rutile WO2 / DFT-PBEsol / volume 11.0 Å³ per atom [measured: WO2 (P21/c): volume = 11.09 Å³/atom (diffraction)]
TiZrN2 (space group R-3m) / DFT-PBE / energy of formation -1.71 eV per atom